Cu2InAlO4 in C2/m (+1.6% uniaxial strain along [010]) was studied in HSE06, where its calculated smallest direct gap equals 2.743 eV.

CdZn3O4 in P3m1 was studied in SCAN, where its calculated smallest direct gap equals 0.480 eV. As measured, CdZn3O4 (alloy, P63mc) has a band gap of 2.46 eV (film, near-band-edge luminescence).

anti-Ruddlesden–Popper Ca4As2O in I4/mmm (+2% uniaxial strain along [001]) was studied in PBE+D3, where its calculated smallest direct gap equals 1.453 eV.

In4Ga4P5As3 in Cm was studied in r2SCAN+D3(BJ), where its calculated smallest direct gap equals 0.678 eV.

Within GFN1-xTB (tight binding), SnSi5C6 in P3m1 is found to have a calculated smallest direct gap of 2.543 eV.

BiSb3Se4Te2 in Pm (-3% biaxial strain in the (001) plane) was studied in HSEsol (remark: doubtful: the step to a band edge, which was taken from another method's bands, may not hold here), where its calculated smallest direct gap equals 0.570 eV.

Ca3BiPO8 in R3m was studied in HSE06, where its calculated smallest direct gap equals 3.153 eV.

Within HSE06@PBE, cubic perovskite KZnF3 in Pm-3m is found to have a calculated smallest direct gap of 7.399 eV.

Within GW (G₀W₀@PBE), LaYO3 in P3m1 (-1.5% biaxial strain in the (10-10) plane) is found to have a calculated smallest direct gap of 6.004 eV.

Cd2SeTe in R3m was studied in HSEsol, where its calculated smallest direct gap equals 0.965 eV.

TaNbO5 in Pm was studied in HSE06@PBE, where its calculated smallest direct gap equals 4.341 eV.

Al4SnSiO10 in Amm2 was studied in GGA-PBEsol, where its calculated smallest direct gap equals 3.723 eV.

SnGeSi2O8 in P2/m was studied in HSE06@PBE, where its calculated smallest direct gap equals 4.020 eV.

Ba4Cu2O3S3 in Cm was studied in HSEsol, where its calculated smallest direct gap equals 0.736 eV.

Li2TaNbO6 in P4/mmm was studied in HSE06@PBE, where its calculated smallest direct gap equals 3.949 eV.

Within HSE06@PBE, Hf2SnSiO8 in I-4m2 (+1.5% biaxial strain in the (001) plane) is found to have a calculated smallest direct gap of 5.068 eV.

Within PBE+D3(BJ), W3MoS8 in Imm2 is found to have a calculated smallest direct gap of 1.518 eV. When Mo0.25W0.75S2 (alloy, P63/mmc) is measured, the optical gap is 1.9 eV (1 layer, reflectance contrast at room temperature).

TaVO5 in Cm was studied in GW (G₀W₀@PBE), where its calculated smallest direct gap equals 3.408 eV.

InTe in R3m was studied in PBE+D3(BJ), where its calculated smallest direct gap equals 0.204 eV. In experiments on InTe (I4/mcm), the band gap is 0.22 eV (polycrystal, optical absorption).

Within HSE06@PBE, WMoSe4 in Pmma (-0.5% biaxial strain in the (001) plane) is found to have a calculated smallest direct gap of 1.488 eV. Measurements on unstrained WMoSe4 (alloy, P63/mmc) find a smallest direct gap of 1.6 eV (80 K, reflectance).

CdSiMoO6 in P312 was studied in GGA-PBEsol, where its calculated smallest direct gap equals 2.128 eV.

TeO3 in R-3c (-1.5% biaxial strain in the (0001) plane) was studied in GGA-PBE, where its calculated smallest direct gap equals 1.381 eV.

Cs2SeBr6 in Fm-3m was studied in PBE+D3, where its calculated smallest direct gap equals 1.906 eV.

InGa2P3 in Cm was studied in HSE06@PBE, where its calculated smallest direct gap equals 1.908 eV.

Rb2Au2Ti2PN3 in Fmm2 was studied in r2SCAN0, where its calculated smallest direct gap equals 2.038 eV.

Within HSE06@PBE, Ga2AlBN4 in Pmm2 is found to have a calculated smallest direct gap of 3.776 eV.

Within HSE06, LuOCl in P4/nmm is found to have a calculated smallest direct gap of 5.995 eV.

P4O3S3 in C2 was studied in HSE06@PBE, where its calculated smallest direct gap equals 3.284 eV.

Within r²SCAN, InGaN2 in P-4m2 is found to have a calculated smallest direct gap of 0.710 eV. Experiment gives In0.5Ga0.5N (alloy, wurtzite, P63mc) a band gap of 1.75 eV (film, 295 K, optical absorption).

Within WC, ZrSn3S8 in R-3m (+1.6% uniaxial strain along [0001]) is found to have a calculated smallest direct gap of 0.519 eV.

Within GW (G₀W₀@LDA), perovskite KMgF3 in Pm-3m is found to have a calculated smallest direct gap of 11.99 eV.

LiAgP2S6 in C2 (-1% biaxial strain in the (010) plane) was studied in GLLB-SC, where its calculated smallest direct gap equals 2.773 eV.